DFT results

crystal; symmetry; system; lab value; theory; remark; formation energy from the elements [eV per atom]
ZrHf2SiO8; Pmmm; -; -; PBE; -; -3.0
Sn4Se5S3; Cm; -; -; MACE-MPA-0+D3(BJ) (machine-learned potential); -; -0.5
Ta2W3Mo2; Fmm2; -; -; PBE; doubtful: it includes the strain energy of another functional's geometry; 0.0
SnPt2S2Se4; -; sheet; -; r²SCAN; -; -0.5
Remeika phase La3Co4Sn13; -; -; -; MACE-MPA-0 (machine-learned potential); -; -0.4
ordered GaTe0.5Se0.5; P3m1; sheet, 1 layer; -; MACE-MPA-0+D3(BJ) (machine-learned potential); -; -0.4
Y3ScB8; P6/mmm; -; -; rSCAN; doubtful: it includes the strain energy of another functional's geometry; -0.7
copper metasilicate; Pmma; -; -; LDA; "not the ground state; doubtful: it includes the strain energy of another functional's geometry"; -2.1
covellite copper(II) sulfide; -; -; formation enthalpy -53.1 kJ/mol (298 K); PET-MAD-S 1.6 (machine-learned potential); -; -0.3
Zr3Si3N8; R-3m; -; -; revPBE; -; -0.8
NiCoS2; P-3m1; -; -; LDA; doubtful: it includes the strain energy of another functional's geometry; -0.5
ordered Hf0.5Zr0.25Ti0.25Cl4; P1; -; -; LDA; doubtful: it includes the strain energy of another functional's geometry; -2.0
CsCl-type ruthenium aluminide; -; -; formation enthalpy -109 kJ/mol, or -0.5649 eV/atom (calorimetry); PET-MAD-S 1.6 (machine-learned potential); -; -0.7
YInSc3N5; Cm; -; -; r²SCAN; doubtful: it includes the strain energy of another functional's geometry; -1.7
TaVMoO8; -; sheet; -; r²SCAN; -; -2.4
cesium triiodide; Pnma; -; formation enthalpy -361 kJ/mol (orthorhombic); optB88-vdW; -; -1.3
WMoO6; Pm; -; -; LDA; doubtful: it includes the strain energy of another functional's geometry; -2.3
Y2Sc2AlN5; Cm; -; -; LDA; doubtful: it includes the strain energy of another functional's geometry; -1.9
ordered Sn0.5Ge0.5Se0.5Te0.5; P4mm; -; -; PET-OMat-S (machine-learned potential); -; -0.3
ScVGe2Si2; Amm2; -; -; MACE-MPA-0 (machine-learned potential); -; -0.3
MoReS2Se2; P21/m; sheet, 1 layer; -; PET-OMat-S (machine-learned potential); doubtful: it includes the strain energy of another functional's geometry; -0.5
PtAu3; C2/m; -; -; RPBE; doubtful: it includes the strain energy of another functional's geometry; 0.1
Sn3Se4S2; P-1; -; -; LDA; doubtful: it includes the strain energy of another functional's geometry; -0.4
niobium pentoxide; Pmmn; -; Nb2O5 (phase not stated): formation enthalpy -454 kcal/mol (298 K); SevenNet-0 (machine-learned potential); -; -2.6